First-principles data

| crystal | symmetry | system | theory | remark | result | observed |
|---|---|---|---|---|---|---|
| Ta2NbSn3Se6 | P-62m | - | DFT-PBEsol | - | theoretical band gap 0.0 eV | - |
| scandium niobate | Pnc2 | - | DFT-PBEsol | without LO-TO splitting | top optical phonon 829 cm⁻¹ | - |
| Sn3PbF4Br4 | Cm | - | r2SCAN+rVV10 | - | mean electron mass 0.32 electron masses | - |
| V2CdCl6 | C2/m | - | HSE06+D3(BJ) | not the ground state | largest spin moment on one atom 2.639 μB | - |
| CdPb3SeTe3 | R3m | - | SevenNet-l3i5 (machine-learned potential) | - | volume 32 Å³ per atom | - |
| 1T-tin diselenide | - | +4.5% [11-20] uniaxial strain | rVV10 | - | volume 27 Å³ per atom | unstrained SnSe2 (P-3m1): volume 25.64 Å³/atom (diffraction) |
| rhombohedral lanthanum aluminate | R-3c | - | SG4 | without LO-TO splitting | top optical phonon 756 cm⁻¹ | - |
| RhPt2Sn | P4/mmm | +1.2% [110] uniaxial strain | hybrid DFT (HSE06) | - | lowest optical phonon at the zone centre (negative if imaginary) 106.8 cm⁻¹ | - |
| MoSi2-type Ti2Pd | I4/mmm | - | DFT (r2SCAN) | - | lowest optical phonon at the zone centre (negative if imaginary) 153.6 cm⁻¹ | - |
| Ca3S2Se | P-3m1 | - | DFT-PBEsol | - | volume 23 Å³ per atom | - |
| MgBi2O6 | C2/m | - | DFT-PBEsol | - | energy of formation -1.1 eV per atom | - |
| aluminum vanadate | F-43m | - | hybrid DFT (HSE06) | - | lowest optical phonon at the zone centre (negative if imaginary) 24.65 cm⁻¹ | - |
| CdHgC4N4Se3S | P1 | - | hybrid DFT (HSE06) | - | theoretical smallest direct gap 3.519 eV | - |
| manganese orthovanadate | P-1 | - | PBEsol+DMFT | - | theoretical band gap 2.1 eV | - |
| Y2Zn6Ga | P-3m1 | - | DFT (r2SCAN) | - | density of states within about 0.2 eV of the Fermi level 0.529 states/eV per atom | - |
| Ca2ThS4 | Cmmm | -3% [001] uniaxial strain | DFT-PBEsol | without LO-TO splitting | top optical phonon 284 cm⁻¹ | - |